Simulation summary

Ru2In3Pb (space group Fmmm) was studied in HSE03+SOC, where its calculated electronic band gap equals 0.00 eV.

Within BEEF-vdW, Sr₂CoB₂O₆ (space group C2/m, #12) (remark: doubtful: it includes the strain energy of another functional's geometry) is found to have a formation enthalpy of -2.45 eV atom⁻¹.

Rh₄BiP₃S₄ (space group P1, #1) (P1 site ordering, fraction of unlike pairs = 42%) was studied in MS0 (remark: doubtful: it includes the strain energy of another functional's geometry), where its formation enthalpy equals -0.60 eV atom⁻¹.

FeAlGe (space group I4mm, #107) was studied in DFT-LDA, where its formation enthalpy equals -0.20 eV atom⁻¹.

Cs₂AgRhCl₆ (space group Fm3̄m, #225) was studied in r2SCAN meta-GGA, where its formation enthalpy equals -1.43 eV atom⁻¹.

Within PBEsol+DMFT, NiAuIn (space group Imma, #74) (uniaxial strain ε = -0.8% along [010]) is found to have a calculated electronic band gap of 0.00 eV.

Within HSE06 hybrid DFT, SrAg2GeS4 (space group Pmn21) is found to have a maximum first-shell bond length around sulfur of 2.548 Å.

Within DFT (PBEsol), Ba2Au6MgTl5 (space group Pm) is found to have a DOS within ~0.4 eV of E_F of 0.414 states/eV per atom.

FeCo₃Pt₄Ni₆ (space group Pm, #6) was studied in v2-sregTM, where its net magnetic moment μ equals 0.98 μ_B/atom.

Experimentally, unstrained CdS (F-43m) has a volume of 24.81 Å³/atom (diffraction). cadmium monosulfide (space group R3m, #160) (uniaxial strain ε = +3% along [11̄00]) was studied in Stillinger-Weber (force field), where its cell volume per atom equals 25.3 Å³ per atom.

MgPbSnSe₃ (space group P3m1, #156) was studied in GW (G0W0 from HSE06), where its calculated min. direct gap equals 0.790 eV.

Within r2SCAN meta-GGA, Rh5GaAs (space group P4/mmm) is found to have a spectral reflectance at 589 nm of 63.44 %, a 589 nm refractive index of 3.201 and an extinction coefficient k at 193 nm of 1.603.

ordered Ta₀.₂Nb₀.₈Ru (space group P2/m, #10) (under uniaxial strain of +2.4% in the [001] direction, other dimensions fixed) was studied in PET-OMat-S (machine-learned potential), where its strain energy per atom equals 9.216 meV atom⁻¹ and its uniaxial stress σ (positive in tension) equals 7.476 GPa.

LaBiS (space group P4/nmm, #129) was studied in DFT-LDA (remark: doubtful), where its DOS within ~0.4 eV of E_F equals 0.216 states/eV per atom.

Within r2SCAN meta-GGA, ZrPdAuIn (space group F4̄3m, #216) ((111)-plane biaxial strain: -1%) is found to have a DOS within ~0.2 eV of E_F of 0.416 states/eV per atom, a mean Fermi velocity ⟨v_F⟩ of 6.156 10⁵ m/s, a strain energy per atom of 2.999 meV atom⁻¹ and an average of the two in-plane principal stresses (tension taken as positive) of -2.551 GPa.

In the lab, LaMnO3 (Pnma) shows a volume of 12.12 Å³/atom (diffraction). lanthanum manganese oxide (space group P4/mbm, #127) was studied in DFT (PBEsol), where its cell volume per atom equals 11.4 Å³ per atom.